DFT (PBEsol) run on rutile ruthenium dioxide, (100) facet, 4.5-Å-thick slab finished: average DOS within approximately ±0.2 eV of the Fermi level = 0.935 states/eV per atom
PET-OMAD-S+D3(BJ) (machine-learned potential) run on α-lithium nitride finished: cell volume per atom = 10.2 Å³/atom; vs experimental value: volume = 11.36 Å³/atom (diffraction)
DFT (PBEsol) run on ordered Ta0.5Nb0.5As0.5P0.5 (space group No. 44), (010) facet, 6.8-Å-thick slab (remark: doubtful: it includes the strain energy of another functional's geometry) finished: E_surf = 2.67 J/m²
PW91 run on rh-indium oxide, (0001) facet, 9.7-Å-thick slab finished: calculated lowest direct bandgap = 1.474 eV; vs experimental value: bulk In2O3 (Ia-3): band gap = 2.6 eV
DFT (PBEsol) run on ordered Ge0.125Si0.875 (space group No. 6), point defect Ga_Ge (site 2 of 2), 1 out of 4 finished: substitution energy = 0.57 eV
DFT (PBE) run on CoNi3Si8 (space group No. 12), point defect Va_Si (q = 0) (site 1 of 4), supercell of 36 atoms finished: mean outward NN displacement Δr around the defect = 0.040 angstrom, largest atomic shift in the host crystal = 0.064 angstrom
DFT (r2SCAN) run on CaNiP2Zn (space group No. 119), point defect Pt_Ni, 1 out of 5 (remark: doubtful: it includes the strain energy of another functional's geometry) finished: substitution energy = -0.21 eV
HSE06@PBE run on ordered Hf0.25Zr0.75S2 (space group No. 164) finished: calculated lowest direct bandgap = 1.730 eV
DFT (PBE) run on Ga2InN6Sc3 (space group No. 12) finished: cell volume per atom = 11.3 Å³/atom
DFT (r2SCAN) run on IrO4Ti, (100) slab, thickness ≈ 10 Å, indexed as {110} in the underlying tetragonal cell finished: average DOS within approximately ±0.2 eV of the Fermi level = 0.524 states/eV per atom
DFT-LDA run on KLaO6Ti2 (space group No. 38), point defect Bi_La, 1 out of 4 (remark: doubtful: it includes the strain energy of another functional's geometry) finished: substitution energy = 6.62 eV
PW91 run on C2SiW (space group No. 156), point defect Va_C (q = 0) (next to 4 Si), -0.5% biaxial strain in the (0001) plane of the ordered structure, 32-atom supercell, referenced to the pure elements (remark: doubtful: it includes the strain energy of another functional's geometry) finished: formation enthalpy = 2.31 eV
DFT (PBE) run on ordered Zr0.5Ti0.5O2 (space group No. 13), (010) facet, 11.0-Å-thick slab finished: E_vac − E_VBM = 5.84 eV
DFT (PBEsol) run on Sn3S2Se4, sheet (remark: doubtful) finished: E_vac − E_VBM = 6.21 eV
DFT (PBE) run on rhombohedral Bi (space group R-3m) finished: lattice parameter a = 4.592 angstrom, c-axis lattice parameter = 12.10 angstrom, volumetric mass density = 9.428 g/cm3, ⟨d_NN⟩ = 3.111 angstrom, minimum atomic pair distance r_min = 3.111 angstrom; vs experimental value: a = 4.546, c = 11.862 Å (rhombohedral, 298 K), density = 9.78 g/cm³ (printed as specific gravity)
DFT (PBE) run on ordered HfGe0.5Si0.5O4 (space group No. 82), point defect Ta_Hf (site 2 of 2), 1 out of 4 finished: net μ_spin per cell = 0.999 μ_B